Computed values

According to PBEsol, MnCoLi2 in P4/mmm has a net spin moment of 0.98 μB/atom.
At the PET-OMat-S (machine-learned potential) level, NbMn4Mo5 in P4/mmm shows a bulk modulus K of 168 GPa.
At the PBEsol level, MgZrN₂ in P3m1, No. 156 shows a lowest optical phonon frequency at Γ (imaginary shown as negative) of 153.2 cm-1.
According to PBEsol, Ta₄Ru₂NiAl₉ in P4mm, No. 99 ((001)-plane biaxial strain: -3%) has an electronic DOS in a window of about ±0.4 eV centered on the Fermi energy of 0.626 states/eV per atom, an E(ε) − E(0) of 17.16 meV/atom and a mean biaxial stress (tension positive) of -6.453 GPa.
At the LAK level, TiBi in P6₃/mmc, No. 194 (atoms initially in the NiAs-type arrangement) (remark: doubtful: it includes the strain energy of another functional's geometry) shows an energy relative to the CsCl-type phase of -291.4 meV/atom.
According to CHGNet 0.3.0 (machine-learned potential), V2WN3 in P3 has a V/N of 10.0 Å³/atom.
According to PET-OMAD-S (machine-learned potential), Ba₂BiI in R3̄m, No. 166 (remark: without LO-TO splitting) has a top zone-centre optical mode of 95 cm-1.
At the LDA level, TaSn₂Se₆ in C2/m, No. 12 shows an electronic DOS in a window of about ±0.2 eV centered on the Fermi energy of 0.230 states/eV per atom.
At the r2SCAN+rVV10 level, MnGeSe₄ in C2/m, No. 12 (↑↓↑↓ spin stacking of (010) planes) shows a net spin moment of 0.00 μB/atom.
At the HSE06+D3(BJ) level, C₁₀H₄Br₂N₄S₄ in P2₁/c, No. 14 shows a lowest optical phonon frequency at Γ (imaginary shown as negative) of 28.77 cm-1.
At the SevenNet-0 (machine-learned potential) level, MgZrF₆ in P4/mmm, No. 123 ((001)-plane biaxial strain: +1.6%) shows an E(ε) − E(0) of 6.118 meV/atom and a mean biaxial stress (tension positive) of 3.446 GPa.
According to PBEsol, Be2CuInTe4 in I-42m has a reciprocal of the direction-averaged inverse hole effective mass of 0.217 m_0, a Hill shear modulus of 27.86 GPa, a Hill Young's modulus EH of 71.58 GPa, a C11 of 80.31 GPa and a C12 of 42.30 GPa.
According to PBEsol, Mg₄Pd₃Cu in Pmmm, No. 47 has a V/N of 15.4 Å³/atom.
At the LDA level, UOsGa₅ in P4/mmm, No. 123 shows a V/N of 17.2 Å³/atom.
According to PBEsol, Gd3Al5O12 in Ia-3d has a Poisson's ratio (Hill) of 0.261, a longitudinal wave velocity of the polycrystalline aggregate of 7.221 km s⁻¹, a transverse sound velocity vt of the polycrystalline aggregate of 4.109 km s⁻¹ and a Debye temperature (elastic) of 611.0 K.
According to LDA, SrAg₂C₂O₆ in P3̄, No. 147 (remark: doubtful) has a reciprocal of the direction-averaged inverse hole effective mass of 2.401 m_0.
At the HSE06 level, rhombohedral perovskite BiAlO₃ (+1% (112̄0) biaxial strain, out-of-plane dimension fixed) shows a calculated smallest valence-to-conduction band gap at the same k-point of 4.249 eV.
At the r²SCAN level, D019 Fe₃Ge shows a net spin moment of 1.91 μB/atom. Experimentally, it has a saturation moment per atom of 1.637 μB (hexagonal DO19, 5 K, VSM magnetometry).
According to r²SCAN, hexagonal SrNiO3 in P63/mmc (+2.4% biaxial strain in the (11-20) plane, other dimensions held) (remark: doubtful) has an electron effective mass m* of 1.47 m_0.
According to OFR2, Mg₃La₃Pt₂Ag in P6̄2m, No. 189 (remark: doubtful: it includes the strain energy of another functional's geometry) has a formation energy from the elements of -0.71 eV atom⁻¹.
According to HSE06, KRuBi₂O₆ in R3, No. 146 ((0001)-plane biaxial strain: -1.2%) has a highest spin moment of any atom of 2.032 μ_B.
At the HSE06 level, Hf₄Zr₂CoBi₂ in Amm2, No. 38 shows a formation energy from the elements of -0.33 eV atom⁻¹.
At the r²SCAN level, CuCrO₄ in Cmcm, No. 63 (ε_[100] = +0.8%, uniaxial) shows a near-EF spin polarization of -94.82 %, a highest spin moment of any atom of 0.653 μ_B, an E(ε) − E(0) of 0.294 meV/atom and a uniaxial stress (tension positive) of 1.163 GPa.
According to PET-MAD-S 1.6 (machine-learned potential), Sn₃Ge₅Si₆ in Cm, No. 8 has a Debye temperature (elastic) of 341.6 K.
At the r²SCAN level, CaAg₆Ge₂ in P4/mmm, No. 123 ((001)-plane biaxial strain: -1%) shows a V/N of 18.9 Å³/atom.
At the PBEsol level, monoclinic Cr₅Te₈ shows a formation energy from the elements of -0.14 eV atom⁻¹.
At the HSE06 level, ZnSe in P63mc shows a V/N of 23.2 Å³/atom. Measurements on ZnSe (F-43m) find a volume of 22.55 Å³/atom (diffraction).
According to WC, K₃MoTe₄ in I4̄3m, No. 217 has a net spin moment of 0.12 μB/atom.
According to r2SCANh, ordered In₀.₂₅Ga₀.₃₇₅Al₀.₃₇₅N in P3m1, No. 156 has a calculated smallest valence-to-conduction band gap at the same k-point of 2.130 eV.
At the HSE06+D3(BJ) level, WTi₂S₂Se₄ in P3m1, No. 156 (remark: doubtful: it includes the strain energy of another functional's geometry) shows a formation energy from the elements of -1.01 eV atom⁻¹.
At the rVV10 level, C5FeO5 in C2/c (-2.4% biaxial strain in the (100) plane) shows a V/N of 14.7 Å³/atom. Measurements on unstrained C5FeO5 (C2/c) find a volume of 16.01 Å³/atom (diffraction).
At the PET-OMat-S (machine-learned potential) level, Mg₃Y₂Lu₂Co₂ in C2/m, No. 12 (ordered, space group C2/m, 75% unlike pairs) shows a transverse sound velocity vt of the polycrystalline aggregate of 2.067 km s⁻¹ and a Debye temperature (elastic) of 240.0 K.